{"formula": "full-Heusler Co₂MnSi", "expt.": "volume = 11.09 Å³/atom (diffraction)", "xc": "PBE0", "volume per atom [Å^3/atom]": 10.9}
{"formula": "delta-titanium nitride", "expt.": "C44 = 163 GPa (cubic)", "xc": "BEEF-vdW", "elastic stiffness c33 [GPa]": 576, "elastic stiffness c44 [GPa]": 161, "elastic stiffness c66 [GPa]": 161}
{"formula": "ilmenite-type nickel titanate", "expt.": "formation enthalpy = -1202 kJ/mol (298 K, Kubaschewski's thermochemical tables)", "xc": "r²SCAN+D4", "E_f [eV/atom]": -2.52}
{"formula": "BaFeF₄", "sg": "Cmc2₁", "expt.": "a = 4.24 Å (on the paper's own axes)", "xc": "r²SCAN+D3", "lattice parameter along the a axis [angstrom]": 4.298, "b [angstrom]": 14.761, "lattice constant c [angstrom]": 5.654}
{"formula": "KPb2Cl5", "sg": "P21/c", "xc": "revPBE", "E_f [eV/atom]": -1.36}
{"formula": "NaTl-type LiIn", "xc": "HSEsol", "TD [K]": 259}
{"formula": "NaYbP₂S₆", "sg": "P1̄", "xc": "HSE06, corrected for spin-orbit coupling", "E_f [eV/atom]": -0.94}
{"formula": "stibnite antimony trisulfide", "xc": "r²SCAN+D3", "remark": "without LO-TO splitting", "highest phonon wavenumber at q = 0 (without LO–TO splitting) [1/cm]": 346}
{"formula": "B2 ruthenium aluminide", "expt.": "volume = 13.39 Å³/atom (diffraction)", "xc": "PET-MAD (a learned potential that was trained on r²SCAN), at its own relaxed structure and not DFT's", "volume per atom [Å^3/atom]": 13.2}
{"formula": "orthorhombic chromium monoboride", "expt.": "a = 2.978, b = 7.87, c = 2.935 Å (on the paper's own axes)", "xc": "DFT-HSE06", "lattice parameter along the a axis [angstrom]": 2.901, "b [angstrom]": 7.860, "lattice constant c [angstrom]": 2.933}
{"formula": "BaSn2S5", "sg": "Pccn", "expt.": "volume = 25.21 Å³/atom (293 K, diffraction)", "xc": "vdW-DF2", "volume per atom [Å^3/atom]": 28.2}
{"formula": "beta-uranium trioxide", "sg": "P2₁", "expt.": "UO3 (Pm-3m): volume = 17.82 Å³/atom (diffraction)", "xc": "optB88-vdW", "volume per atom [Å^3/atom]": 15.5}